DFT results

| Compound | Symmetry | Theory | Result | expt. |
|---|---|---|---|---|
| AgO | P2/m | DFT-r2SCAN | largest atomic moment 0.21 μB; magnetisation 0.04 T; size of the spin polarisation at Fermi level 6 %; lead of parallel spins over the best other order 9 meV per magnetic atom | - |
| RbFeSe2 | P42/mmc | r2SCAN+rVV10 | largest atomic moment 3.46 μB; magnetisation 0.00 T; lead of parallel spins over the best other order -426.4 meV per magnetic atom | RbFeSe2 (C2/c): ordered moment 2.66 μB (powder, for Fe, neutron diffraction) |
| LiFeSi | P21/m | DFT-r2SCAN | largest atomic moment 2.26 μB; magnetisation 0.00 T; size of the spin polarisation at Fermi level 0.0 %; lead of parallel spins over the best other order -39.4 meV per magnetic atom | - |
| UIrGa5 | P4/mmm | DFT-PBEsol | largest atomic moment 1.63 μB; magnetisation 0.00 T; size of the spin polarisation at Fermi level 0.0 %; lead of parallel spins over the best other order -75 meV per magnetic atom | - |